Computed values

PET-OMAD-S (machine-learned potential) predicts that a (001)-oriented surface of rock-salt MgS [Fm$\bar{3}$m] (15.7 Å slab) has a surface energy of 0.45 J/m². PBE+D3(BJ) gives ZrSSe [C2/m] a theoretical widest gap near the Fermi level of 0.378 eV and a theoretical gap between filled and empty levels of 0.378 eV. In the lab, ZrSSe (alloy, P-3m1) shows a band gap of 1.32 eV (optical absorption). MACE-MPA-0 (machine-learned potential) gives half-Heusler NiZnSb an energy of formation of -0.23 eV per atom. DFT (PBEsol) predicts that Si substituting for C (site 3 of 3) in NbTi3C4 [Pmmm] (1 in 16) has a substitution energy of 3.23 eV. PBE+D3(BJ) gives a 2D sheet of ZrGeTe$_{4}$ [Cmc2$_{1}$] (2 monolayers) a hole mass (harmonic mean over directions) of 0.245 m_e. PBE0 gives the point defect O$_\text{P}$ (next to 1 Al and 3 In) in InAl$_{2}$P$_{2}$As [P3m1] (sublattice concentration 1/8) (remark: doubtful) a net spin moment of the cell of 0.500 μB and a largest spin moment on one atom of 0.044 μB. PET-MAD-S 1.6 (machine-learned potential) predicts that hexagonal YPdAl has a volume of 20.1 Å³ per atom. HSE06@PBE gives Ga$_{4}$TeSe$_{2}$S [P3m1] a theoretical widest gap near the Fermi level of 1.077 eV and a theoretical gap between filled and empty levels of 1.077 eV. DFT (PBEsol) gives In$_{8}$AlGa$_{3}$P$_{12}$ [P1] a mean distance from Al to its 4 nearest neighbours of 2.390 Å. PBE+D3 gives a (110)-oriented surface of Cs$_{2}$LiCl$_{3}$ [Cmcm] (4.2 Å slab) an ionization potential of 5.87 eV. SevenNet-l3i5 (machine-learned potential) gives InTiF$_{4}$ [P$\bar{4}$3m] an energy of formation of -2.70 eV per atom. DFT-LDA predicts that a 2D sheet of Sb$_{2}$Se$_{3}$ [Pnma] (2 monolayers) has a cleavage energy of 0.37 J/m².